Simulation summary

| crystal | space group | case | method | remark | result | expt. |
|---|---|---|---|---|---|---|
| In2TeS | Pmn21, #31 | -1% uniaxial deformation along [001] | PET-OMat-S (machine-learned potential) | - | E_strained − E_unstrained 0.566 meV per atom; longitudinal stress in uniaxial tension (+) or compression (−) -0.542 GPa | - |
| Sn2SrBaTe4 | P2/m, #10 | - | hybrid DFT (HSE06) | - | effective mass of electrons 0.22 m_e | - |
| ZrAgRb2OF5 | I4mm, #107 | - | AM05 | - | effective mass of electrons 0.56 m_e | - |
| NbTaMg4N6 | Cm, #8 | at 7.5 GPa | hybrid DFT (HSE06) | - | theoretical minimum direct band gap 2.839 eV | - |
| alpha-Ti | - | -0.5% uniaxial deformation along [11-20] | DFT (r2SCAN) | - | volume 17.3 Å^3/atom | unstrained Ti (P63/mmc): volume = 17.64 Å³/atom (diffraction) |
| W2N | R-3m, #166 | at 8 GPa | DFT (LDA) | - | volume 11.5 Å^3/atom | - |
| CuAgSn2N2O2 | Pm | - | hybrid DFT (HSE06) | - | volume 17.5 Å^3/atom | - |
| MgNa2BrClI2 | Immm, #71 | - | DFT-PBEsol | without LO-TO splitting | highest optical phonon frequency at Γ 351 cm-1 | - |
| WB2 | R-3m, #166 | - | revTPSS | - | density of states within about 0.2 eV of the Fermi energy 0.296 states/eV per atom | - |
| Ge3Si | P-4m2 | at 4 GPa | DFT-PBEsol | - | volume 21.0 Å^3/atom | - |
| PtNi3Ti4Ge4 | P-43m, #215 | - | DFT-PBEsol | - | ρ 7.721 g/cm³; average nearest-neighbor distance ⟨d_NN⟩ 2.445 angstrom; lattice parameter a 5.682 angstrom; Pt–neighbour distance averaged over the 8 closest atoms 2.529 angstrom; Ni–neighbour distance averaged over the 8 closest atoms 2.438 angstrom | - |
| Al5In2P3As4 | R3m, #160 | -3% uniaxial deformation along [0001] | DFT (r2SCAN) | - | volume 22.9 Å^3/atom | - |
| InB3AsSb3 | P3m1, #156 | - | DFT (r2SCAN) | - | formation energy per atom 0.28 eV atom⁻¹ | - |
| Ga5P3As2 | I-4m2, #119 | - | hybrid DFT (HSE06) | - | theoretical E_g 2.08 eV | GaAs0.4P0.6 (alloy, F-43m): band gap = 2.1 eV (300 K) |
| GaNi2Cu2Zr | Imm2, #44 | (001) plane strained biaxially by -1% | DFT (r2SCAN) | - | density of states within about 0.2 eV of the Fermi energy 0.690 states/eV per atom; E_strained − E_unstrained 1.640 meV per atom; average in-plane stress (σ_xx + σ_yy)/2 (tensile > 0) -2.011 GPa | - |
| Sr4GeS5 | I4 | at 1 GPa | DFT (r2SCAN) | - | min. optical phonon freq. at Γ (imag. as negative) -36.35 cm-1 | - |
| Al6P5As | P-4m2, #115 | - | SOGGA11 | - | formation energy per atom -0.75 eV atom⁻¹ | - |
| Mo3Nb2Hf | P4/mmm, #123 | - | PET-OMAD-S (machine-learned potential) | - | B_0 176 GPa | - |
| Zn6S3TeSe2 | C2, #5 | - | DFT (r2SCAN) | - | volume 22.0 Å^3/atom | - |
| MnKS2 | I-4m2, #119 | - | PET-OMat-S (machine-learned potential) | not the ground state; without LO-TO splitting | highest optical phonon frequency at Γ 311 cm-1 | - |
| Pb2SnMgSe4 | Pm | - | DFT (r2SCAN) | - | volume 31.8 Å^3/atom | - |
| Mo2AgLaO8 | I-4, #82 | under biaxial strain of +3% in the (001) plane, other dimensions fixed | DFT-PBEsol | - | E_strained − E_unstrained 13.16 meV per atom; average in-plane stress (σ_xx + σ_yy)/2 (tensile > 0) 4.685 GPa | - |
| NiAu2Zn | P4/mmm | - | DFT-PBEsol | - | elastic stiffness coefficient c13 152.1 GPa; elastic stiffness coefficient c33 204.4 GPa; elastic stiffness coefficient c44 81.43 GPa; VRH Poisson's ratio 0.363; polycrystalline longitudinal elastic wave velocity v_l 4.017 km s⁻¹; polycrystalline shear wave velocity 1.864 km s⁻¹ | - |
| GeSi4C5 | Imm2 | - | DFT (r2SCAN) | - | ρ 3.826 g/cm³; average nearest-neighbor distance ⟨d_NN⟩ 1.890 angstrom; lattice parameter a 3.110 angstrom; b lattice parameter 15.55 angstrom; cell parameter along the c axis 4.397 angstrom; mean distance between the germanium site and the 4 closest atoms 1.963 angstrom | - |